1. MgZrAl (P-62m): r2SCAN density of states N(E) averaged over approximately E_F ± 0.4 eV 0.522 states/eV per atom
2. MgZn₂Se₂Te (Cm, no. 8), (010)-oriented surface, 8.3 Å film: HSE06 mean nearest-neighbor separation 2.474 Å, distance between the top and bottom atomic planes of the slab 6.987 Å, minimum interatomic distance 2.394 Å
3. NbIr₂Rh (P4/mmm, no. 123): WC density of states N(E) averaged over approximately E_F ± 0.4 eV 0.477 states/eV per atom
4. InGaSeTe (P3m1), sheet, 3 layers: HSE06+D3 calculated E_g^dir 0.702 eV
5. Au₂Ag (Fddd, no. 70), In_Ag, 1 in 8: PET-OMat-S (machine-learned potential) substitution energy E_sub -0.4 eV
6. Ba₂NiTe₄O₁₀Cl₂ (P1̄, no. 2): r2SCAN+rVV10 largest atomic spin magnetic moment 1.653 μ_B
7. V₂Se₃SN₆Cl₄ (P1, no. 1): rev-vdW-DF2 directional harmonic mean hole mass ⟨1/m_h*⟩⁻¹ 2.247 m_0, ΔE_mix vs. P1̄ VS₂N₃Cl₂ and P1̄ VSe₂N₃Cl₂ -7.542 meV/atom
8. ZrTi6Sb6 (P6/mmm), (10-11) surface, 8.6 Å film: r2SCAN mean nearest-neighbor separation 2.771 Å, distance between the top and bottom atomic planes of the slab 7.273 Å, minimum interatomic distance 2.672 Å
9. Ge6STe5 (Pm), neutral Te vacancy (site 4 of 5), 24-atom cell, from the pure elements: MACE-MPA-0 (machine-learned potential) E_f 1.7 eV
10. Au₃Ag₇Ga (P3, no. 143), Cd_Ag (next to 7 Ag, 2 Au and 2 Ga), 1 in 21: PBEsol substitution energy E_sub -0.1 eV
11. Cu₂SiO₃ (Cmc2₁, no. 36), Al_Si, 1 in 6: r2SCAN+D3(BJ)-ATM substitution energy E_sub 0.2 eV
12. CePdAl₃ (I4mm, no. 107): PBEsol volume 19 Å³/atom
13. AlHfNbO₆ (P4₂nm, no. 102), Nb_Hf[0], 36-atom cell: BLYP net magnetic moment of the simulation cell (spin only) 1 μ_B, largest atomic spin magnetic moment 0.229 μ_B
14. K₃H₂GeNO₃ (P1̄, no. 2), Si_Ge, 1 in 4: HSE06 calculated maximum gap around the Fermi energy 4.771 eV, calculated ε(lowest unoccupied) − ε(highest occupied) 4.771 eV
15. AgNCO (R-3), Cr substituting for Ag, 1 in 6: TASK calculated maximum gap around the Fermi energy 1.842 eV, calculated ε(lowest unoccupied) − ε(highest occupied) 1.842 eV
16. Co₃AsO₈ (R3̄m, no. 166), Bi_As, 1 in 4: r2SCAN substitution energy E_sub 2.4 eV
17. Bi2O2Se (I4/mmm), Re substituting for Bi, 1 in 18: PBEsol (remark: doubtful: the result may have an error that comes from the set-up or the analysis) largest atomic spin magnetic moment 0.832 μ_B
18. InGa₃TeSe₂S (Pm, no. 6): HSE06+D3 theoretical density 4.974 g/cm3, mean nearest-neighbor separation 2.474 Å, length of lattice vector a 6.666 Å, lattice constant b 3.849 Å, unit cell dimension c 16.70 Å, lattice angle β of the conventional cell 90.84 °
19. IrP2 (P21/c): r2SCAN+D3(BJ)-ATM formation energy -0.9 eV per atom
20. RuPt₈ (I4/mmm, no. 139): PET-OMAD-S (machine-learned potential) G_VRH 78.64 GPa, Young's modulus (Voigt–Reuss–Hill average) 215.5 GPa, single-crystal elastic constant C11 388.3 GPa, single-crystal elastic constant C12 202.5 GPa, single-crystal elastic constant C13 238.9 GPa, single-crystal elastic constant C33 352.6 GPa
21. As₂SSe₂ (C2/m, no. 12), Sb_Se (3-fold site), 1 in 12: TM calculated maximum gap around the Fermi energy 0.518 eV, calculated ε(lowest unoccupied) − ε(highest occupied) 0.000 eV; vs experimental value: undoped As2SSe2 (amorphous): optical gap 1.62 eV (298 K, photon energy where absorption coefficient is about 8 cm-1, optical transmission)
22. Sc₃InS₆ (R3, no. 146), As_S (site 2 of 2), 4.17% As: PBEsol net magnetic moment of the simulation cell (spin only) 1 μ_B, largest atomic spin magnetic moment 0.386 μ_B
23. Mo₂SnS₆ (P3m1, no. 156), Fe_Mo (site 1 of 2), 1 in 8: LDA (remark: doubtful: it includes the strain energy of another functional's geometry) substitution energy E_sub 3.0 eV
24. MgHf₃N (R3̄m, no. 166): HSE06 calculated energy band gap 0.0 eV
25. NaGeP (P3m1, no. 156), Krᵢ[0], 72-atom cell: PBEsol calculated maximum gap around the Fermi energy 0.696 eV, calculated ε(lowest unoccupied) − ε(highest occupied) 0.696 eV
26. TaNiGe (Pnma, no. 62), (001)-oriented surface, 7.1 Å film: PBEsol γ_surf 2.7 J/m2
27. MgPb4Se5 (C2/m): TASK calculated maximum gap around the Fermi energy 1.301 eV, calculated ε(lowest unoccupied) − ε(highest occupied) 1.301 eV
28. LuCu₂Si₂ (I4/mmm, no. 139), (100)-oriented surface, 7.7 Å film: HSE06 calculated energy band gap 0.0 eV; vs experimental value: bulk LuCu2Si2 (I4/mmm): band gap 0 eV (a metal, no gap)
29. La₂PtNi₃As₄ (C222, no. 21), Ag_Ni (5-fold site), 1 in 9: r2SCAN length of lattice vector a 6.190 Å, lattice constant b 6.146 Å, unit cell dimension c 9.547 Å, average distance from the dopant site to its 5 nearest neighbors 2.633 Å, change in average atomic volume 2.580 %
30. Mg₂MnGaN₄ (Pmn2₁, no. 31), V_N[0] (site 2 of 3), 32-atom cell: r2SCAN net magnetic moment of the simulation cell (spin only) 9 μ_B, largest atomic spin magnetic moment 2.340 μ_B
31. InAuNiSn (C2/m, no. 12), (010)-oriented surface, 10.3 Å film: HSE06 calculated energy band gap 0.0 eV
32. YZnAsO (R-3m), (11-20) surface, 7.8 Å film: HISS calculated energy band gap 2.1 eV; vs experimental value: bulk YZnAsO (P4/nmm): band gap 1.9 eV (optical)